Within WC, ordered Ti₀.₅Zr₀.₅N in No. 187 is found to have a N(E) within ~0.2 eV of E_F of 0.294 states/eV per atom and a mean carrier speed at the Fermi energy of 4.806 10⁵ m/s.

Within PW91, W3Mo4 in R3m (+1.5% uniaxial strain along [0001]) is found to have a N(E) within ~0.2 eV of E_F of 0.535 states/eV per atom.

Within DFT (PBE), RuIr in P4/mmm (remark: without LO-TO splitting) is found to have a highest-frequency Γ mode without LO–TO splitting of 167 cm-1.

Within DFT (PBE), a sheet of GeBi2Se2Te2 (remark: doubtful) is found to have an electron affinity of 5.49 eV.

Within PET-OMat-S (machine-learned potential), GaCdInO₄ in No. 160 (at 7.5 GPa) (remark: without LO-TO splitting) is found to have a highest-frequency Γ mode without LO–TO splitting of 621 cm-1.

Within MACE-MPA-0 (machine-learned potential), LuYIn2 in Fm-3m is found to have a heat of formation of -0.45 eV atom⁻¹.

Within DFT (r2SCAN), WMo₅N₆ in No. 164 is found to have a N(E) within ~0.4 eV of E_F of 0.458 states/eV per atom.

Within DFT (PBEsol), TaSiC₂ in No. 160 is found to have a softest optical mode frequency at q = 0 (negative if unstable) of 137.2 cm-1.

ordered In₀.₂₅Al₀.₇₅As in No. 38 (-0.5% biaxial strain in the (010) plane) was studied in DFT (PBEsol), where its calculated minimum direct band gap equals 1.112 eV.

Within DFT (PBE), Sr2NBr in R-3m is found to have a crystal density of 4.452 g cm⁻³, a mean nearest-neighbour distance of 2.808 Å, a lattice parameter along the a axis of 3.956 Å, a length of lattice vector c of 22.22 Å and an average of the 6 shortest interatomic distances from the Br site of 3.285 Å. In the lab, it shows a = 3.932, c = 21.838 Å (diffraction).

TaWSSe₃ in No. 156 (+1.5% biaxial strain in the (0001) plane) was studied in SCAN, where its N(E) within ~0.2 eV of E_F equals 0.428 states/eV per atom.

A sheet of ZrSnSe4 was studied in hybrid DFT (HSE06), where its calculated minimum direct band gap equals 0.986 eV.

A sheet of GeCrTe3 (+3.6% biaxial strain in its plane) was studied in TPSS, where its m_e* equals 0.61 m₀.

ZnGaPS in R3m (-0.5% biaxial strain in the (0001) plane) was studied in DFT (r2SCAN), where its strain-induced change in total energy equals 0.680 meV per atom and its average of the two in-plane principal stresses (tension taken as positive) equals -0.946 GPa.

NdSe in Fm-3m (on the lattice of NdTe) was studied in PBE+U, where its N(E) within ~0.2 eV of E_F equals 0.089 states/eV per atom, its spin polarization near the Fermi level equals 97.44 % and its max. atomic spin moment m_s equals 3.846 μB. Measurements on unstrained NdSe (cubic, Fm-3m) find an ordered moment of 1.57 μB (for Nd, 4.2 K).

yttrium nickel borocarbide (YNi₂B₂C) in No. 139 (+2% biaxial strain in the (001) plane, other dimensions held) was studied in DFT (PBE), where its mean nearest-neighbour distance equals 1.883 Å, its minimum distance from Y to its nearest neighbors equals 2.556 Å and its distance from yttrium to the furthest atom in its first coordination sphere equals 2.556 Å.